Compound & Space group & Case & Method & Remark & Result & expt. \\
\hline
Y$_{6}$Si$_{2}$SbTe$_{3}$ & P$\bar{1}$ & neutral Sb antisite on the Te site (site 1 of 2), 36-site supercell, all Δμ = 0 relative to the elemental phases & DFT-PBEsol & - & E$_{f}$ 0.71 eV & - \\
Sn$_{3}$S$_{4}$Se$_{2}$ & C2/m & two-dimensional crystal, 2L & HSE06@PBE & - & computed lowest direct band-gap energy E$_{dir}$ 1.641 eV & - \\
CoRhCu2Al4 & Cmm2, no. 35 & - & TM & - & density of states N(E) averaged over approximately E$_{F}$ ± 0.4 eV 0.142 states/eV per atom & - \\
orthorhombic LaTaO$_{4}$ & - & Y incorporated on the Ta sublattice, substituted fraction x = 1/4 & mBEEF & doubtful: it includes the strain energy of another functional's geometry & ΔE$_{sub}$ 2.41 eV & - \\
hafnium chromium nitride HfCrN & P4/nmm & (100) facet, 4.6 Å thick layer & hybrid DFT (HSE06) & doubtful & computed energy band gap 0.00 eV & - \\
chalcopyrite ZnGeAs$_{2}$ & I$\bar{4}$2d & - & DFT (LDA) & - & cell volume per atom 22.4 Å³ per atom & volume = 22.40 Å³/atom (diffraction) \\
strontium iridium aluminum germanide Sr$_{2}$Ir$_{4}$AlGe$_{3}$ & P$\bar{4}$m2 & neutral Ge-site vacancy (4-fold site), 30-site supercell, all Δμ = 0 relative to the elemental phases & r2SCAN+SOC & - & E$_{f}$ 2.75 eV & - \\
calcium palladium silicide CaPdSi & P2$_{1}$/c & Pt incorporated on the Pd sublattice, substituted fraction x = 1/8 & DFT (r2SCAN) & - & density of states N(E) averaged over approximately E$_{F}$ ± 0.4 eV 0.342 states/eV per atom & - \\
tin germanide SnGe & R3m & neutral Ge-site vacancy (site 1 of 7), 42-atom supercell & HISS & - & density of states N(E) averaged over approximately E$_{F}$ ± 0.4 eV 0.152 states/eV per atom & - \\
vanadium phosphide VP$_{4}$ & C2/c & (001) facet, 5.4 Å thick layer & DFT (r2SCAN) & - & work function φ 5.19 eV & - \\
vanadium palladium carbide V$_{2}$Pd$_{2}$C & R$\bar{3}$m & - & DFT (r2SCAN) & - & cell volume per atom 12.4 Å³ per atom & - \\
Co2AgS4 & I41/amd & Bi substituting for Ag, 1 in 4 & hybrid DFT (HSE06) & - & density of states N(E) averaged over approximately E$_{F}$ ± 0.4 eV 0.207 states/eV per atom & - \\
vanadium telluride VTe$_{4}$ & P4/nbm & - & rVV10 & - & net spin moment 0.23 μB per atom & - \\
intermetallic CoNi$_{4}$Cu$_{3}$ & P2/m & neutral interstitial N, 32-site supercell, all Δμ = 0 relative to the elemental phases & hybrid DFT (HSE06) & doubtful: it includes the strain energy of another functional's geometry & E$_{f}$ 0.36 eV & - \\
L12-ordered Au$_{3}$Cu & - & Mo incorporated on the Au sublattice, substituted fraction x = 1/24 & DFT (r2SCAN) & doubtful & ΔE$_{sub}$ 1.44 eV & - \\
intermetallic Sc$_{4}$IrCu$_{2}$Zn & R$\bar{3}$m & neutral Sc-site vacancy (14-fold site), 32-atom supercell & hybrid DFT (HSE06) & - & density of states N(E) averaged over approximately E$_{F}$ ± 0.4 eV 0.516 states/eV per atom & - \\